Compound; Space group; System; experiment; Method; Result
ZrAgGa2; P4/mmm, no. 123; under biaxial strain of +3% in the (001) plane, other dimensions fixed; -; r2SCAN; "mean distance to the nearest neighbour 2.932 Å; shortest distance from Ag to its first shell of neighbours 2.932 Å; longest distance from Ag to its first shell of neighbours 3.068 Å"
DyV2O6; P-31m, no. 162; -; -; CHGNet 0.3.0 (machine-learned potential); lowest optical phonon at the zone centre (negative if imaginary) -268.0 cm⁻¹
YZnCuSi2; I-4m2, no. 119; -; -; HSE06; "density of states within about 0.2 eV of the Fermi level 0.234 states/eV per atom; shear modulus (Hill average) 57.79 GPa; Young's modulus (Hill average) 146.2 GPa; elastic constant C11 185.6 GPa; elastic constant C12 42.71 GPa; elastic constant C13 74.40 GPa"
BC8 Si; -; under biaxial strain of -1% in the (111) plane; unstrained Si (Ia-3): volume = 18.26 Å³/atom (diffraction); PET-MAD-S 1.6 (machine-learned potential); volume 18.1 Å³/atom